DFT results

Q: What does mBEEF give for AgSnGaF6 [P312] (on the lattice of NaSnGaF6)?
A: The calculated Eg^dir is 3.422 eV.

Task: estimate the PET-OMat-S (machine-learned potential) result for LiCu2Sb2 [I4/mmm, No. 139].
Answer: formation energy -0.05 eV per atom

Q: What does PET-OMAD-S+D3(BJ) (machine-learned potential) give for ordered In0.5Al0.5N [R-3m, No. 166] (under biaxial strain of +3.6% in the (0001) plane)?
A: The V/N is 10.8 Å3/atom.

Q: What does HSE03 give for CdCuOS [P4/nmm, No. 129] (under biaxial strain of +1.5% in the (100) plane)?
A: The lowest optical-branch frequency at the BZ center (negative for an imaginary mode) is 12.06 cm⁻¹.

Task: estimate the r2SCAN result for SrAgO2 [P4/mmm, No. 123].
Answer: DOS near EF (about ±0.2 eV) 0.152 states/eV per atom and average electron speed at the Fermi level 8.426 10⁵ m/s

Task: estimate the rMGGAC result for ZrAuGa [F-43m, No. 216].
Answer: conduction-band effective mass 0.33 m₀

Task: estimate the PBEsol result for Mg4BiSbAs2O12 [Amm2, No. 38] (remark: doubtful: the cell and its end members may not have kept one structure).
Answer: mixing energy relative to Mg2BiAsO6 and Mg2SbAsO6 in the Cmcm structure -1.955 meV atom⁻¹

Q: What does PBEsol give for ramsdellite-type titanium(IV) oxide (under biaxial strain of -1.2% in the (100) plane)?
A: The V/N is 11.1 Å3/atom.
Experiment gives unstrained TiO2 (Pnma) a volume of 11.43 Å³/atom (diffraction).

Q: What does r2SCAN give for Ag2LaPtGa [I4mm, No. 107] (lattice parameters set to Mg2LaPtGa values)?
A: The ρ(300 K) is 28.7 micro-ohm cm.

Q: What does PBEsol give for ZnBiS2I [C2/m]?
A: The isotropic shear modulus μ (Hill approximation) is 23.22 GPa, the Hill-averaged Young's modulus is 59.04 GPa, the Poisson's ratio (Voigt–Reuss–Hill average) is 0.271, the longitudinal wave velocity of the polycrystalline aggregate is 3.377 km s⁻¹ and the speed of sound (shear waves, polycrystal) is 1.892 km s⁻¹.

Q: What does PBEsol give for Ti3ZnGa3Ge2 [P-62m, No. 189]?
A: The bulk modulus B0 is 119 GPa.

Task: estimate the HSE06 result for Rb3YI6 [R-3, No. 148].
Answer: lattice parameter along the a axis 9.196 angstrom, c 21.46 angstrom, density 3.508 g/cm^3, mean NN distance 3.234 angstrom and average distance between Rb and its 6 nearest neighbours 3.735 angstrom

Task: estimate the r2SCAN result for LuScAl2O6 [R3, No. 146].
Answer: V/N 9.9 Å3/atom

Q: What does r2SCAN give for Ba2Y2LiAg3 [I4mm, No. 107]?
A: The DOS near EF (about ±0.4 eV) is 0.839 states/eV per atom, the highest Γ-point phonon frequency of the simulation cell is 295.0 cm⁻¹ and the mixing energy relative to BaYAg2 and BaYLi2 in the P4/mmm structure is -10.10 meV atom⁻¹.

Task: estimate the r2SCAN result for Ti2VIr2CuGa2 [P-4m2, No. 115].
Answer: formation energy -0.69 eV per atom

Task: estimate the HSE06 result for zircon-type hafnium(IV) silicate (uniaxial strain ε = +1.5% along [001]).
Answer: V/N 10.9 Å3/atom
Measurements on unstrained HfSiO4 (I41/amd) find a volume of 10.73 Å³/atom (diffraction).